Simulation summary

Task: estimate the SCAN result for cubic ordered AlSb0.25As0.75 in P-43m, no. 215.
Answer: bulk modulus K 71 GPa

Task: estimate the SevenNet-l3i5 (machine-learned potential) result for orthorhombic TiNbN2 in Pmm2, no. 25 (remark: without LO-TO splitting).
Answer: highest-frequency Γ mode without LO–TO splitting 509 cm-1

Task: estimate the PBEsol result for a freestanding sheet of platinum disulfide.
Answer: ionisation energy 6.34 eV

Q: What does revPBE give for wurtzite indium arsenide (remark: doubtful)?
A: The GH is 23.90 GPa, the E_Hill is 61.10 GPa, the isotropic Poisson ratio (VRH) is 0.278, the calculated Vickers hardness (empirical relation) is 3.609 GPa, the longitudinal wave speed cL in a polycrystal is 3.855 km s⁻¹ and the S-wave velocity of the polycrystalline material is 2.137 km s⁻¹.
In the lab, InAs (F-43m) shows a shear modulus of 28 GPa, a Young's modulus of 76 GPa (polycrystal), a Poisson's ratio of 0.282 (isotropic average of measured elastic constants), a longitudinal speed of sound of 4.2 km/s and a transverse speed of sound of 2.35 km/s. In the lab, InAs (sphalerite, F-43m) shows a Vickers hardness of 3.3 GPa.

Q: What does PBE give for tetragonal Sc2O2Se in I4/mmm, no. 139?
A: The lowest optical-branch frequency at the BZ center (negative for an imaginary mode) is -31.24 cm-1.

Task: estimate the r2SCAN result for trigonal Ti8Mo4CN3 in P-3m1, no. 164 (external pressure of 8 GPa).
Answer: (V − V0)/V0 -3.607 %

Task: estimate the PBEsol result for trigonal ordered ReS1.5Se0.5 in P3m1, no. 156.
Answer: average DOS within approximately ±0.2 eV of the Fermi level 0.738 states/eV per atom

Q: What does PBE give for tetragonal SiZrO4 in I-4m2, no. 119 (under biaxial strain of -1.2% in the (001) plane)?
A: The average volume per atom is 11.5 Å³/atom.
As measured, unstrained SiZrO4 (I41/amd) has a volume of 10.99 Å³/atom (diffraction).